DFT results

wurtzite mercury(II) sulfide by r²SCAN+rVV10 => bulk modulus B0 62 GPa [observed: HgS (P3221): bulk modulus 19.4 GPa (powder, high-pressure X-ray diffraction to 20 GPa)]
PbHgCdF6 (P-31c) by DFT-r2SCAN => first-neighbor distance r(Cd–F) 2.23 Å, first-neighbor distance r(Hg–F) 2.31 Å, first-neighbor distance r(Pb–F) 2.46 Å
YSc2GaC (P4/mmm) by DFT-r2SCAN => gallium 4p band centre (filled states only, Fermi level at zero) -1.23 eV, 2p orbital population per C atom (occupied states) 3.5, carbon 2p band centre (filled states only, Fermi level at zero) -2.29 eV
MgRuTaO6 (P42nm) by DFT-r2SCAN => average volume of magnesium atoms by Bader partitioning 4.6 Å^3, average volume of ruthenium atoms by Bader partitioning 9.7 Å^3, average volume of tantalum atoms by Bader partitioning 9.0 Å^3, average volume of oxygen atoms by Bader partitioning 12.7 Å^3
Ni3Si (P63/mmc) by DFT-r2SCAN => free-carrier plasma energy without interband screening 4.41 eV, lowest of the three principal unscreened plasma energies 3.41 eV, lowest plasmon frequency 19.76 eV, quasi-static Q_LSPR (−ε1/ε2) at 633 nm 0.46, solar absorptance at zero transmittance 38 %, T_vis of a 10 nm film 25 %
SrCu6Sb4 (P-6) by DFT-r2SCAN => free-carrier plasma energy without interband screening 3.83 eV, lowest of the three principal unscreened plasma energies 3.70 eV, lowest plasmon frequency 14.47 eV, quasi-static Q_LSPR (−ε1/ε2) at 633 nm 0.14, solar absorptance at zero transmittance 37 %, T_vis of a 10 nm film 25 %
La4GePS2 (P2/m) by r²SCAN+rVV10 => stiffness coefficient c46 20.2 GPa
CsInSn2F8 (P-1), 119Sn Mössbauer spectrum by DFT-r2SCAN => Sn Mössbauer shift δ (w.r.t. CaSnO3 or SnO2) 3.42 mm/s, quadrupole splitting ΔEQ of Sn 2.00 mm/s, Vzz at the Sn nucleus -23.9 ×10²¹ V/m², EFG asymmetry parameter η at the Sn site 0.21
Zr2Rh5Sn (Pbam) by DFT-r2SCAN => free-carrier plasma energy without interband screening 2.86 eV, lowest of the three principal unscreened plasma energies 2.23 eV, lowest plasmon frequency 13.20 eV, solar absorptance at zero transmittance 45 %, T_vis of a 10 nm film 14 %, width of the energy range where the principal components of Re ε differ in sign 0.00 eV
YbNb2O6 (C2/m) by DFT-HSE06 => computed smallest valence-to-conduction band separation at the same k-point 0.76 eV
ZnGa2Te3S (P1) by r²SCAN+rVV10 => bulk modulus B0 40 GPa
ErMn6Ge6 (P6/mmm) by DFT-r2SCAN => stiffness coefficient c11 268 GPa, stiffness coefficient c12 64.5 GPa, stiffness coefficient c13 58.8 GPa, stiffness coefficient c33 319 GPa, stiffness coefficient c44 83.8 GPa
Li3Sm3ZrSe8 (R-3m) by r²SCAN+rVV10 shifted to the HSE06 gap (remark: 4f levels left out) => computed absorption onset relative to the band gap 0.50 eV, threshold energy for direct absorption of 10 per micrometer 2.91 eV, direct-transition absorption coefficient α(589 nm) 0.42 per μm, η_max of an ideal 0.5 μm thick solar cell (direct transitions only) 14.4 %
C14H14Cl2N2O4 (P21) by r²SCAN+rVV10 => average volume per atom 10.2 A^3/atom
FeV2O6 (P42nm) by r²SCAN+U => ab-plane effective electron mass 2.7 m0, me*[001] 5.8 m0
Ba3Ni2Zn4 (C2/m) by DFT-r2SCAN => bulk modulus B0 36 GPa